Simulation summary

## Tl2VF6 in Fm-3m, uniaxial [111] strain of -0.8%
DFT (PBEsol) results
cell parameter a: 8.487 Å
mass per unit volume: 6.234 g cm⁻³
mean nearest-neighbour (NN) spacing: 2.103 Å
shortest Tl–neighbor distance in the first coordination shell: 3.002 Å
first-shell Tl bond distance (max.): 3.024 Å
average transverse strain: 0.309 %

## CeAu2Cd in Fm-3m
DFT (PBEsol) results
cell parameter a: 6.976 Å
mass per unit volume: 12.65 g cm⁻³
mean nearest-neighbour (NN) spacing: 3.021 Å

## TeO2 in C2, +3% biaxial strain in the (100) plane
DFT (r2SCAN) results
remark: doubtful: two programs disagree under PBEsol
cell parameter a: 7.460 Å
shortest Te–neighbor distance in the first coordination shell: 1.849 Å

## CsZnTlF4 in I4mm, uniaxial [001] strain of +2%
DFT (r2SCAN) results
cell parameter a: 4.163 Å
unit-cell parameter c: 14.91 Å
mass per unit volume: 6.152 g cm⁻³
mean nearest-neighbour (NN) spacing: 2.261 Å
shortest Tl–neighbor distance in the first coordination shell: 2.779 Å
first-shell Tl bond distance (max.): 2.945 Å

## Fe5Ni in P4/mmm, uniaxial [001] strain of +1.5%
DFT (r2SCAN) results
remark: not the ground state
cell parameter a: 2.462 Å
unit-cell parameter c: 11.70 Å
mass per unit volume: 7.919 g cm⁻³
mean nearest-neighbour (NN) spacing: 2.462 Å
shortest Ni–neighbor distance in the first coordination shell: 2.462 Å
first-shell Ni bond distance (max.): 2.513 Å

## Y2ZrP3 in I4/mmm
DFT (r2SCAN) results
cell parameter a: 3.920 Å
unit-cell parameter c: 16.57 Å
mass per unit volume: 4.722 g cm⁻³
mean nearest-neighbour (NN) spacing: 2.718 Å
shortest Zr–neighbor distance in the first coordination shell: 2.677 Å
first-shell Zr bond distance (max.): 2.772 Å

## BeCd4Te5 in I-4, at a pressure of 2 GPa
DFT (r2SCAN) results
cell parameter a: 9.900 Å
unit-cell parameter c: 6.307 Å
mass per unit volume: 5.892 g cm⁻³
mean nearest-neighbour (NN) spacing: 2.613 Å
mean first-shell distance at the Te site: 2.613 Å

## Ti2In in Cmcm, (001) in-plane biaxial strain of -1.5%
DFT (r2SCAN) results
cell parameter a: 3.086 Å
unit-cell parameter b: 14.33 Å
unit-cell parameter c: 4.876 Å
mass per unit volume: 6.484 g cm⁻³
mean nearest-neighbour (NN) spacing: 2.772 Å
shortest In–neighbor distance in the first coordination shell: 2.839 Å

## LiCd2AlSe4 in I-4
DFT (r2SCAN) results
cell parameter a: 5.892 Å
unit-cell parameter c: 11.84 Å
mass per unit volume: 4.641 g cm⁻³
mean nearest-neighbour (NN) spacing: 2.480 Å
shortest Se–neighbor distance in the first coordination shell: 2.400 Å
first-shell Se bond distance (max.): 2.668 Å

## Hf2N2Se in P63/mmc, (0001) in-plane biaxial strain of +0.75%
hybrid DFT (HSE06) results
cell parameter a: 3.642 Å
unit-cell parameter c: 13.11 Å
mass per unit volume: 10.24 g cm⁻³
mean nearest-neighbour (NN) spacing: 2.294 Å
shortest N–neighbor distance in the first coordination shell: 2.143 Å
first-shell N bond distance (max.): 2.148 Å

## In2Ga4AlP7 in Imm2, uniaxial [100] strain of +2%
DFT (r2SCAN) results
cell parameter a: 4.019 Å
unit-cell parameter b: 3.941 Å
unit-cell parameter c: 38.90 Å
mass per unit volume: 4.056 g cm⁻³
mean nearest-neighbour (NN) spacing: 2.411 Å
shortest Ga–neighbor distance in the first coordination shell: 2.381 Å

## SrRuP in P4/nmm
DFT (r2SCAN) results
cell parameter a: 4.019 Å
unit-cell parameter c: 9.086 Å
mass per unit volume: 4.970 g cm⁻³
mean nearest-neighbour (NN) spacing: 2.624 Å

## ZrMoSi in Fmmm
DFT (r2SCAN) results
cell parameter a: 5.154 Å
unit-cell parameter b: 8.393 Å
unit-cell parameter c: 9.076 Å
mass per unit volume: 7.284 g cm⁻³
mean nearest-neighbour (NN) spacing: 2.618 Å

## ordered InTe0.25Se0.25S0.5 in R3m
r2SCAN+D3(BJ) results
cell parameter a: 4.027 Å
unit-cell parameter c: 50.37 Å
mass per unit volume: 5.142 g cm⁻³
mean nearest-neighbour (NN) spacing: 2.637 Å

## ZnSnF6 in R-3, (0001) in-plane biaxial strain of +1.5%
DFT (r2SCAN) results
cell parameter a: 5.216 Å
unit-cell parameter c: 13.82 Å
mass per unit volume: 4.561 g cm⁻³
mean nearest-neighbour (NN) spacing: 1.980 Å
shortest Zn–neighbor distance in the first coordination shell: 2.019 Å
first-shell Zn bond distance (max.): 2.019 Å
experiment: unstrained ZnSnF6 (R-3): a = 5.216, c = 13.801 Å (powder)

## rhombohedral WS2, at a pressure of 1 GPa
r2SCAN+D3(BJ) results
cell parameter a: 3.163 Å
unit-cell parameter c: 18.27 Å
mass per unit volume: 7.803 g cm⁻³
mean nearest-neighbour (NN) spacing: 2.402 Å
shortest S–neighbor distance in the first coordination shell: 2.402 Å
first-shell S bond distance (max.): 2.402 Å
experiment: WS2 (3R, R3m) at ambient pressure: a = 3.16, c = 18.45 Å, density 7.73 g/cm³

## MnTe in Cmc21, (100) in-plane biaxial strain of +1.2%
DFT (PBEsol) results
cell parameter a: 4.318 Å
unit-cell parameter b: 7.461 Å
unit-cell parameter c: 7.271 Å
mass per unit volume: 5.176 g cm⁻³
mean nearest-neighbour (NN) spacing: 2.662 Å
shortest Te–neighbor distance in the first coordination shell: 2.662 Å
experiment: unstrained MnTe (hexagonal, P63/mmc): density 6 g/cm³ (298 K)

## BeMg3SeTe3 in Cm
DFT (r2SCAN) results
cell parameter a: 15.88 Å
unit-cell parameter b: 4.335 Å
unit-cell parameter c: 7.567 Å
mass per unit volume: 3.901 g cm⁻³
mean nearest-neighbour (NN) spacing: 2.543 Å
conventional unit cell angle β: 117.3 deg

## ordered ZrS0.5Se0.5Te in P3m1, at a pressure of 0.5 GPa
r2SCAN+D3(BJ) results
cell parameter a: 3.841 Å
unit-cell parameter c: 12.70 Å
mass per unit volume: 5.614 g cm⁻³
mean nearest-neighbour (NN) spacing: 2.713 Å
shortest Te–neighbor distance in the first coordination shell: 2.901 Å
first-shell Te bond distance (max.): 2.911 Å

## rhombohedral LiNbO3 in R3c, (0001) in-plane biaxial strain of +0.5%
DFT (r2SCAN) results
cell parameter a: 5.163 Å
unit-cell parameter c: 13.85 Å
mass per unit volume: 4.608 g cm⁻³
mean nearest-neighbour (NN) spacing: 1.917 Å
shortest O–neighbor distance in the first coordination shell: 1.880 Å
first-shell O bond distance (max.): 2.245 Å
experiment: unstrained LiNbO3 (R3c): a = 5.15, c = 13.867 Å (298 K), density 4.64 g/cm³ (298 K)

## Ba2V3O9 in P21, +1% biaxial strain in the (001) plane
DFT (r2SCAN) results
cell parameter a: 8.398 Å
unit-cell parameter b: 5.956 Å
unit-cell parameter c: 9.325 Å
mass per unit volume: 4.480 g cm⁻³
mean nearest-neighbour (NN) spacing: 1.835 Å
shortest Ba–neighbor distance in the first coordination shell: 2.638 Å
experiment: Ba2V3O9 (P21): a = 8.117, b = 5.97, c = 9.29 Å (single crystal, single-crystal diffraction, on the paper's own axes)

## MoNi2Al in P4/mmm
DFT (r2SCAN) results
cell parameter a: 2.675 Å
unit-cell parameter c: 6.858 Å
mass per unit volume: 8.135 g cm⁻³
mean nearest-neighbour (NN) spacing: 2.505 Å

## H2P2ZrO6 in P-3
r2SCAN+D3(BJ) results
cell parameter a: 5.429 Å
mass per unit volume: 3.050 g cm⁻³
mean nearest-neighbour (NN) spacing: 1.525 Å
avg. distance from P to its 4 NNs: 1.490 Å
experiment: a = 5.418, c = 5.579 Å (α, powder diffraction)

## CdNiC2O6 in R-3, (0001) in-plane biaxial strain of -2%
hybrid DFT (HSE06) results
cell parameter a: 4.665 Å
unit-cell parameter c: 16.08 Å
mass per unit volume: 4.787 g cm⁻³
mean nearest-neighbour (NN) spacing: 1.456 Å
shortest C–neighbor distance in the first coordination shell: 1.276 Å
first-shell C bond distance (max.): 1.276 Å

## rutile HfO2 in P42/mnm
DFT (r2SCAN) results
cell parameter a: 4.838 Å
unit-cell parameter c: 3.220 Å
mass per unit volume: 9.274 g cm⁻³
mean nearest-neighbour (NN) spacing: 2.087 Å
avg. distance from Hf to its 6 NNs: 2.090 Å
experiment: HfO2 (phase not stated): density 10.108 g/cm³ (X-ray diffraction)

## BaYAgS2Se in Cmcm
DFT (r2SCAN) results
cell parameter a: 4.155 Å
unit-cell parameter b: 13.99 Å
unit-cell parameter c: 10.62 Å
mass per unit volume: 5.133 g cm⁻³
mean nearest-neighbour (NN) spacing: 2.691 Å
avg. distance from Se to its 6 NNs: 2.911 Å

## PdNO2F6 in Cmmm, at a pressure of 1.5 GPa
r2SCAN+D3(BJ) results
remark: doubtful: two programs disagree under rVV10
cell parameter a: 6.368 Å

## Sn5Se7 in C2/m
DFT (PBEsol) results
cell parameter a: 13.08 Å
unit-cell parameter b: 4.013 Å
unit-cell parameter c: 12.28 Å
mass per unit volume: 6.097 g cm⁻³
mean nearest-neighbour (NN) spacing: 2.755 Å
conventional unit cell angle β: 104.3 deg

## CsRbHOCl in P1, (001) in-plane biaxial strain of +1.5%
DFT (r2SCAN) results
cell parameter a: 4.555 Å
unit-cell parameter b: 4.552 Å
unit-cell parameter c: 6.897 Å
mass per unit volume: 3.212 g cm⁻³
mean nearest-neighbour (NN) spacing: 2.128 Å
relative change in the (001) interplanar spacing: -0.771 %

## ordered Sn0.25Ge0.5Si0.25Se2 in P-4
DFT (PBEsol) results
cell parameter a: 5.823 Å
unit-cell parameter c: 9.731 Å
mass per unit volume: 4.650 g cm⁻³
mean nearest-neighbour (NN) spacing: 2.349 Å

## Sn3Ge2Si7 in Cm
DFT (r2SCAN) results
cell parameter a: 13.43 Å
unit-cell parameter b: 4.049 Å
unit-cell parameter c: 11.56 Å
mass per unit volume: 4.067 g cm⁻³
mean nearest-neighbour (NN) spacing: 2.433 Å
conventional unit cell angle β: 115.0 deg

## Ba2LaZrO6 in C2/m, uniaxial [010] strain of -2.4%
DFT (r2SCAN) results
cell parameter a: 10.72 Å
unit-cell parameter b: 6.018 Å
unit-cell parameter c: 6.291 Å
mass per unit volume: 5.988 g cm⁻³
mean nearest-neighbour (NN) spacing: 2.242 Å
shortest Zr–neighbor distance in the first coordination shell: 2.090 Å